## FrCsPb2F6 (space group Fm-3m), -1.6% biaxial strain in the (111) plane
HSE06 hybrid DFT results
cell length a: 9.716 Å
volumetric mass density: 6.410 g/cc
mean nearest-neighbour (NN) spacing: 2.622 Å
shortest Pb–neighbor distance in the first coordination shell: 2.429 Å
first-shell Pb bond distance (max.): 2.429 Å
perpendicular strain ε_⊥ along the (111) normal: 1.960 %

## Sr2CuInO3S (space group P4/nmm), +1.6% biaxial strain in the (001) plane
HSE06 hybrid DFT results
cell length a: 4.157 Å
c lattice constant: 15.31 Å
volumetric mass density: 5.442 g/cc
mean nearest-neighbour (NN) spacing: 2.272 Å
shortest In–neighbor distance in the first coordination shell: 2.076 Å
first-shell In bond distance (max.): 2.107 Å
experiment: unstrained Sr2CuInO3S (P4/nmm): a = 4.092 Å (powder XRD)

## Pd2Cu2InSn (space group No. 107), (110)-plane biaxial strain: -0.8%
r2SCAN meta-GGA results
cell length a: 3.795 Å
c lattice constant: 13.72 Å
volumetric mass density: 9.638 g/cc
mean nearest-neighbour (NN) spacing: 2.638 Å
shortest Pd–neighbor distance in the first coordination shell: 2.598 Å
first-shell Pd bond distance (max.): 2.817 Å

## PbZn3S4 (space group No. 215)
HSE06 hybrid DFT results
cell length a: 5.723 Å
volumetric mass density: 4.710 g/cc
mean nearest-neighbour (NN) spacing: 2.444 Å

## AlB2-type scandium diboride (space group No. 191)
r2SCAN meta-GGA results
cell length a: 3.142 Å
c lattice constant: 3.526 Å
volumetric mass density: 3.666 g/cc
mean nearest-neighbour (NN) spacing: 2.053 Å
average distance between Sc and its 12 nearest neighbours: 2.530 Å
experiment: a = 3.146, c = 3.518 Å (hexagonal), density 3.67 g/cm³ (AlB2 type, 298 K)

## Cd3HgZn2Te6 (space group P3m1), at 0.5 GPa
HSE06 hybrid DFT results
cell length a: 4.521 Å
c lattice constant: 22.25 Å
volumetric mass density: 6.047 g/cc
mean nearest-neighbour (NN) spacing: 2.741 Å
shortest Zn–neighbor distance in the first coordination shell: 2.654 Å
first-shell Zn bond distance (max.): 2.726 Å

## Sb2Se2S (space group C2/m)
r2SCAN+D3(BJ) results
cell length a: 6.892 Å
length of lattice vector b: 3.978 Å
c lattice constant: 9.794 Å
volumetric mass density: 5.515 g/cc
mean nearest-neighbour (NN) spacing: 2.799 Å
average distance between S and its 6 nearest neighbours: 2.892 Å

## Sn3S2Se2Te2 (space group No. 156)
r2SCAN+rVV10 results
cell length a: 3.856 Å
c lattice constant: 19.03 Å
volumetric mass density: 5.650 g/cc
mean nearest-neighbour (NN) spacing: 2.724 Å

## bismuth ferrite (space group No. 6)
r2SCAN meta-GGA results
remark: not the ground state
cell length a: 3.829 Å
length of lattice vector b: 3.689 Å
c lattice constant: 4.858 Å
volumetric mass density: 7.587 g/cc
mean nearest-neighbour (NN) spacing: 1.961 Å
cell angle beta (conventional cell): 93.79 °
experiment: BiFeO3 (R3c): density 8.4 g/cm³

## α-mercury sulfide, (0001)-plane biaxial strain: +2%
r2SCAN+D3(BJ) results
remark: doubtful: two programs disagree under rev-vdW-DF2
cell length a: 4.268 Å
experiment: unstrained HgS (cinnabar, P3121): a = 4.15, c = 9.5 Å

## Ta3Au2 (space group No. 139)
r2SCAN meta-GGA results
cell length a: 3.381 Å
c lattice constant: 15.35 Å
volumetric mass density: 17.73 g/cc
mean nearest-neighbour (NN) spacing: 2.828 Å
average distance between Au and its 14 nearest neighbours: 3.024 Å

## ZrSn2S4Se2 (space group P3m1), -3% uniaxial strain along [11-20]
r2SCAN+D3(BJ) results
cell length a: 3.702 Å
c lattice constant: 18.15 Å
volumetric mass density: 4.832 g/cc
mean nearest-neighbour (NN) spacing: 2.577 Å
shortest Se–neighbor distance in the first coordination shell: 2.655 Å
first-shell Se bond distance (max.): 2.701 Å